compound & space group & case & method & remark & result & lab value \\
\hline
CuZn$_{3}$Te$_{4}$ & P$\bar{4}$3m, cubic & - & PET-OMat-S (machine-learned potential) & - & shear modulus (Hill average) 14.64 GPa; Young's modulus (Hill average) 39.61 GPa; highest zone-centre vibration of the computed cell 175.3 cm⁻¹; Poisson's ratio (Hill average) 0.353; longitudinal speed of sound in a polycrystal 3.382 km/s; transverse speed of sound in a polycrystal 1.612 km/s & - \\
half-Heusler ZrPdGe & - & - & AM05 & - & mean electron mass 0.68 electron masses & - \\
MgO & - & (110) plane strained biaxially by +1.2% & LDA & - & volume 9.2 Å³ per atom & unstrained MgO (Fm-3m): volume = 9.34 Å³/atom (diffraction) \\
Al$_{4}$S$_{4}$BrClI$_{2}$ & P1, triclinic & - & SG4 & doubtful: it includes the strain energy of another functional's geometry & energy of formation -0.99 eV per atom & - \\
AgBiSnS$_{4}$ & Imma, orthorhombic & - & PBEsol & - & lowest optical phonon at the zone centre (negative if imaginary) 35.34 cm⁻¹ & - \\
ZrO$_{2}$ & Pca2$_{1}$, orthorhombic & - & PBEsol & - & volume 11.2 Å³ per atom & volume = 11.28 Å³/atom (diffraction) \\
YbNi$_{4}$Zn & F$\bar{4}$3m, cubic & lattice parameters set to YbNi$_{4}$Au values & HSE06 & - & calculated band gap 0.00 eV & - \\
AlNbPt2 & P4/mmm & - & LDA & - & volume 14.7 Å³ per atom & - \\
Ta3RhPt2 & P4/mmm & - & HISS+SOC & - & density of states within about 0.2 eV of the Fermi level 0.489 states/eV per atom & - \\
rock-salt MgSe & - & (110) plane strained biaxially by +3% & LDA & - & volume 20.4 Å³ per atom & - \\
Ir4Cu3 & R3 & - & r2SCAN & - & energy of formation 0.10 eV per atom & - \\
Ag$_{2}$Zn & I4/mmm, tetragonal & (100) plane strained biaxially by -1.2% & r2SCAN & - & volume 16.0 Å³ per atom & - \\
Ti$_{3}$Mn$_{2}$Fe & P4/mmm, tetragonal & - & PBEsol & without LO-TO splitting & top optical phonon 337 cm⁻¹ & - \\
L12 TiPt3 & Pm-3m & +2% uniaxial strain along [111] & r2SCAN & - & lowest optical phonon at the zone centre (negative if imaginary) 88.37 cm⁻¹ & - \\
HgGa4As4Se & R3m & - & SCAN+rVV10 & - & energy of formation -0.32 eV per atom & - \\
double perovskite MgLa$_{2}$GeO$_{6}$ & - & P = 15 GPa & GW (G0W0 from HSE06) & - & calculated band gap 6.70 eV & - \\
Sn5S2Se2Te & R3m & +2.4% biaxial strain in the (10-10) plane, other dimensions held & PBEsol & without LO-TO splitting & top optical phonon 201 cm⁻¹ & - \\
TiP-type MoC & - & - & HISS & - & lowest optical phonon at the zone centre (negative if imaginary) 161.1 cm⁻¹ & - \\
Pb$_{4}$CdTe$_{2}$Se$_{3}$ & Cm, monoclinic & - & PBEsol & doubtful & mean electronic relative permittivity 22.35; long-wavelength refractive index (mean over directions) 4.727 & - \\
ZrTiAg$_{2}$Cu$_{2}$In$_{2}$ & P$\bar{4}$m2, tetragonal & lattice parameters set to ZrTiPd$_{2}$Cu$_{2}$In$_{2}$ values & HSE06 & - & density of states within about 0.2 eV of the Fermi level 0.386 states/eV per atom & - \\
Li$_{2}$YScSe$_{2}$S$_{2}$ & P2/m, monoclinic & - & r2SCAN & - & hole mass (harmonic mean over directions) 0.600 m_e; highest zone-centre vibration of the computed cell 331.5 cm⁻¹; energy of mixing from Li2YScSe4 and Li2YScS4 in the P2/m structure 3.148 meV/atom & - \\
L12-ordered Fe$_{3}$Pt & - & - & MACE-MPA-0 (machine-learned potential) & - & volume 13.1 Å³ per atom & volume = 12.97 Å³/atom (diffraction) \\
TaRu$_{2}$ & P$\bar{6}$m2, hexagonal & - & WC & - & density of states within about 0.2 eV of the Fermi level 1.016 states/eV per atom & - \\
AlBN2 & P-4m2 & - & PBEsol & without LO-TO splitting & top optical phonon 940 cm⁻¹ & - \\